DFT results

* 2H-copper scandium oxide: PBE V/N 13.1 Å3/atom [measured: volume 12.78 Å³/atom (200 K, diffraction)]